Simulation summary

ordered Si0.5Ge0.25Sn0.25 (space group R-3m, rhombohedral) was studied in HSE, where its DOS near E_F (about ±0.4 eV) equals 0.018 states/eV per atom.
Within HSE, a (010)-oriented Bi2Sr2O2Te3 surface (space group C2/m, monoclinic) (8.5 Å film) is found to have a calculated min. direct gap of 1.558 eV.
Within PET-OMat-S (machine-learned potential), AgCuAu2S8 (space group P2, monoclinic) is found to have a volume of 20.6 Å3/atom.
Within HSE, a (100) thin film of Ir2Mg2Sr (about 11 Å thick (on the ordered crystal's own axes)) is found to have a WF of 3.87 eV.
Within HSE, a (010)-oriented Al5Ni2La surface (space group Immm, orthorhombic) (10.5 Å film) is found to have a DOS near E_F (about ±0.2 eV) of 0.307 states/eV per atom.
Within M05-2X, Nb substituting for In in wurtzite InP (space group P63mc) (1 in 18) (remark: doubtful: the step to a band edge, which was taken from another method's bands, may not hold here) is found to have a calculated largest energy gap near the Fermi level of 3.560 eV and a calculated energy gap between occupied and unoccupied states of 3.560 eV. Measurements on InP (P63mc) find a band gap of 1.42 eV (nanostructure, 300 K, photoluminescence).
a (100)-oriented IrFe5 surface (space group Cmmm, orthorhombic) (4.0 Å film) was studied in HISS (remark: doubtful: it includes the strain energy of another functional's geometry), where its surface energy per unit area equals 2.12 J m-2.
TiIn2F6 (space group C2/m, monoclinic) was studied in r²SCAN (remark: doubtful: it relaxed to a cell whose proportions differ from the given one's by over 8%; without LO-TO splitting), where its maximum zone-center phonon frequency (no LO-TO splitting) equals 595 1/cm.
Within HSE, a molybdenum-on-tantalum substitution (Mo_Ta) in Ru2TaTi3 (space group P4/mmm, tetragonal) (1 in 4) is found to have a substitution energy of 0.21 eV.
a (110)-oriented Al5Co4Nb surface (space group P4/mmm, tetragonal) (8.0 Å film) was studied in MS1, where its WF equals 4.63 eV.
Within HSE12s, a neutral missing iron atom (v_Fe) in FePSe (space group P21/c, monoclinic) (48-atom cell) (remark: doubtful: the cells may differ in a second way, such as a distortion that only some of them made, so their differences needn't come from the stated change) is found to have a calculated energy gap between occupied and unoccupied states of 0.623 eV.
Within r²SCAN, FeMnSi (space group P3m1, trigonal) (remark: not the ground state; doubtful) is found to have a max. atomic spin moment m_s of 2.725 Bohr magnetons.
Al3NiHf2 (space group R-3m, rhombohedral) was studied in r²SCAN, where its a-axis lattice constant equals 5.211 Å and its lattice constant c equals 12.28 Å.
Na substituting for Li (3-fold site) in Li2TiTeO6 (space group R3) (1 in 8) was studied in r²SCAN, where its a-axis lattice constant equals 5.105 Å, its lattice constant c equals 13.36 Å, its avg. dopant–NN distance (3 neighbors) equals 2.131 Å and its ΔV/V (per-atom volumes) equals 2.012 %.
A tin-on-lithium substitution (Sn_Li) in ferroelectric lithium metaniobate (1 in 8) was studied in r2SCAN+rVV10, where its substitution energy equals 5.04 eV.
An oxygen-on-carbon substitution (O_C) (next to 4 Hf and 2 Nb) in NbHf3C4 (space group Cmmm, orthorhombic) (1 in 16) was studied in SevenNet-l3i5 (machine-learned potential), where its substitution energy equals -3.10 eV.